Calculated properties

* beta-InSe (P6_3/mmc), +0.8% biaxial strain in the (0001) plane: PBE+D3(BJ) (remark: without LO-TO splitting) highest-frequency Γ mode without LO–TO splitting 220 cm-1; vs observed: unstrained InSe (P63/mmc): highest zone-centre phonon = 226.7 cm⁻¹ (single crystal, Raman)
* trigonal GaAlNAs (P3m1): PET-OMAD-S (machine-learned potential) lowest optical phonon frequency at Γ (imaginary shown as negative) 96.93 cm-1
* Te-I, +3% uniaxial strain along [1-100], other dimensions held: PBE+D3 lowest optical phonon frequency at Γ (imaginary shown as negative) 72.13 cm-1
* monoclinic ordered Ge0.25Si0.75O2 (C2), +1.6% uniaxial strain along [010]: GGA-PBEsol directionally averaged hole effective mass (harmonic mean) 2.418 m_e, energy difference ΔE with respect to the unstrained lattice 0.494 meV/atom, uniaxial normal stress (compression negative) 0.734 GPa
* trigonal WAlN2 (P3m1), +2.4% biaxial strain in the (0001) plane: r2SCAN meta-GGA atomic volume 11.5 A^3/atom
* tetragonal Ti3Hf2C2N3 (I4/mmm), +2.4% biaxial strain in the (001) plane: GGA-PBE atomic volume 11.3 A^3/atom
* beta-PbO2, -3% uniaxial strain along [001]: r2SCAN meta-GGA atomic volume 14.1 A^3/atom; vs observed: unstrained PbO2 (P42/mnm): volume = 13.87 Å³/atom (diffraction)
* α-AlPO4: GGA-PBE formation energy from the elements -2.62 eV per atom; vs observed: formation enthalpy = -1734 kJ/mol (298.15 K, HF solution calorimetry of Juza et al.)
* Li2PbNBi (P4mm): GGA-PBE density of electronic states g(E) within roughly 0.2 eV on either side of the Fermi level 0.111 states/eV per atom
* tetragonal Mg6Zn2GaN (P4/mmm): PET-OMat-S (machine-learned potential) (remark: without LO-TO splitting) highest-frequency Γ mode without LO–TO splitting 646 cm-1
* trigonal Sc2GeSb2Se7 (P-3m1): DFT-LDA atomic volume 23.7 A^3/atom
* MoRuN (I-4m2): optB88-vdW density of electronic states g(E) within roughly 0.2 eV on either side of the Fermi level 0.836 states/eV per atom
* WMoS3Te, freestanding sheet: GGA-PBEsol (remark: doubtful) conduction band minimum below the vacuum level 4.33 eV
* monoclinic In2GeSiO7 (Cm), +2% biaxial strain in the (010) plane: GGA-PBEsol atomic volume 12.7 A^3/atom
* tetragonal ordered Zn0.8Cd0.2S (I-4m2): GGA-PBEsol (remark: without LO-TO splitting) highest-frequency Γ mode without LO–TO splitting 329 cm-1
* cubic SrTiO3, on the lattice of BaTiO3: r2SCAN meta-GGA (remark: doubtful) directionally averaged hole effective mass (harmonic mean) 1.210 m_e
* cubic GaAs: r2SCAN meta-GGA length of lattice vector a 5.668 Å, D_calc 5.277 g/cm³, mean nearest-neighbour (NN) spacing 2.454 Å, minimum nearest-neighbour distance for Ga 2.454 Å; vs observed: a = 5.653 Å (sphalerite, 298 K), density = 5.317 g/cm³ (zincblende, 300 K)
* trigonal Bi4Sb2Te5Se (P3m1), +1% biaxial strain in the (0001) plane: SevenNet-0+D3(BJ) (machine-learned potential) atomic volume 32.4 A^3/atom
* orthorhombic RbAuSe (Cmcm), +2.4% biaxial strain in the (100) plane, other dimensions held: PW91 conduction-band effective mass 0.58 m_e
* BP (P-6m2): rev-vdW-DF2 (remark: doubtful) directionally averaged hole effective mass (harmonic mean) 0.229 m_e
* trigonal Cd2MgSeTe2 (P3m1), +1% biaxial strain in the (0001) plane: GGA-PBE atomic volume 33.7 A^3/atom
* La3FeAl2O9 (P4/mmm): r2SCAN meta-GGA (remark: doubtful: it includes the strain energy of another functional's geometry) formation energy from the elements -3.33 eV per atom
* hexagonal Cs2Pt (P6_3/mmc): optB88-vdW theoretical direct gap Eg,dir 1.715 eV
* trigonal FeMo2 (P-3m1), P-3m1 order with 50% unlike pairs: GGA-PBEsol atomic volume 14.1 A^3/atom
* Pb2ZrTiO6 (R3m): RPBE formation energy from the elements -2.31 eV per atom
* tetragonal Sr3ZrTi2O9 (P4/mmm), +2.4% biaxial strain in the (001) plane, other dimensions held: GGA-PBE energy difference ΔE with respect to the unstrained lattice 16.88 meV/atom, average in-plane normal stress (+ tensile, − compressive) 8.251 GPa
* BiSbSeTe2, freestanding sheet: HSE03 theoretical bandgap energy 0.98 eV
* RbKAl2H8 (Cmmm): GGA-PBEsol atomic volume 11.8 A^3/atom
* InScAl2N4 (P3m1): PET-MAD-S 1.6 (machine-learned potential) atomic volume 12.6 A^3/atom
* orthorhombic Sr2CdP2 (Ibam), on the lattice of Sr2ZnP2: mBJ directionally averaged hole effective mass (harmonic mean) 0.472 m_e
* trigonal ZnGeN2 (P3m1): DFT-LDA (remark: doubtful: it includes the strain energy of another functional's geometry) formation energy from the elements -0.26 eV per atom
* orthorhombic YGaSb2 (C222_1): r2SCAN meta-GGA (remark: doubtful) density of electronic states g(E) within roughly 0.2 eV on either side of the Fermi level 0.172 states/eV per atom